First-principles data

EAM (force field) gives Fe2PtPd3Ni2 (Pmm2) (+0.8% biaxial strain in the (001) plane) a volume of 13.1 Å³ per atom.

PBEsol+SOC predicts that Bi2PbHfO6 (R-3) (at 3 GPa) has a volume of 15.6 Å³ per atom.

GGA-PBE predicts that BiO₁₀TaV₂ (Pm, no. 6) (at 4 gigapascals) has a volume of 13.6 Å³ per atom.

GGA-PBEsol gives CuSn3 (P63/mmc) a volume of 23.6 Å³ per atom.

GGA-PBE gives ordered In₀.₇₅Ga₀.₂₅Te₀.₅Se₀.₅ (F222, no. 22) (under biaxial strain of +1% in the (100) plane) a volume of 30.6 Å³ per atom.

MACE-MPA-0 (machine-learned potential) predicts that Ni4N (Pm-3m) (-0.5% biaxial strain in the (110) plane) has a volume of 10.0 Å³ per atom.

PET-OMat-S (machine-learned potential) predicts that paraelectric strontium bismuth tantalate (I4/mmm, no. 139) (at 6 gigapascals) has a volume of 13.2 Å³ per atom. In experiments on SrBi2Ta2O9 (I4/mmm) at ambient pressure, the volume is 13.85 Å³/atom (diffraction).

GGA-PBEsol predicts that ordered ScAl₀.₅Ga₀.₅O₃ (Cm, no. 8) has a volume of 10.9 Å³ per atom.

GGA-PBEsol predicts that ordered TaMoGe₁.₅Si₂.₅ (Amm2, no. 38) has a volume of 14.4 Å³ per atom.

GGA-PBE gives ZrTiO4 (I-4m2) (+3% uniaxial strain along [001]) a volume of 13.3 Å³ per atom.

PET-OMat-S (machine-learned potential) predicts that ordered AlP₀.₅As₀.₅ (R3m, no. 160) (under biaxial strain of -2.4% in the (0001) plane) has a volume of 21.4 Å³ per atom.

LDA gives rock-salt tin antimonide a volume of 27.6 Å³ per atom. As measured, it has a volume of 28.79 Å³/atom (diffraction).

rVV10 predicts that NbS₄V (P6̄m2, no. 187) (under biaxial strain of -2.4% in the (0001) plane) has a volume of 18.4 Å³ per atom.

GGA-PBE predicts that Cs₂N₂SZn₃ (P6/mmm, no. 191) has a volume of 31.3 Å³ per atom.

r²SCAN gives zinc sulfide (P3m1, no. 156) (under biaxial strain of -1.2% in the (0001) plane) a volume of 19.2 Å³ per atom. Experimentally, unstrained ZnS (4-layer polytype, P63mc) has a volume of 19.81 Å³/atom (diffraction).

rev-vdW-DF2 gives WMoSe4 (P-6m2) a volume of 20.7 Å³ per atom.

GGA-PBE gives Sn2SSe (Pmm2) (+1% biaxial strain in the (001) plane) a volume of 27.1 Å³ per atom.

PET-OMAD-S (machine-learned potential) predicts that CuH2AsO4 (Pna21) (-0.5% uniaxial strain along [010]) has a volume of 12.1 Å³ per atom.

PET-OMat-S (machine-learned potential) gives CsCl-type RuTa a volume of 15.9 Å³ per atom. When it is measured, the volume is 16.19 Å³/atom (diffraction).

GGA-PBEsol predicts that BiLiO₇V₂ (C2, no. 5) has a volume of 13.8 Å³ per atom.

GGA-PBE gives CsHf₂InO₆ (P4/mmm, no. 123) a volume of 14.3 Å³ per atom.

GGA-PBE predicts that BeIn₂V₂ (Cmce, no. 64) has a volume of 16.8 Å³ per atom.

LDA gives tantalum phosphide (P6̄m2, no. 187) (under biaxial strain of +1.2% in the (0001) plane) a volume of 15.4 Å³ per atom.

GGA-PBEsol predicts that ordered Ge₀.₅Si₂.₅N₄ (Pm, no. 6) (uniaxial strain ε = -1% along [010]) has a volume of 10.7 Å³ per atom.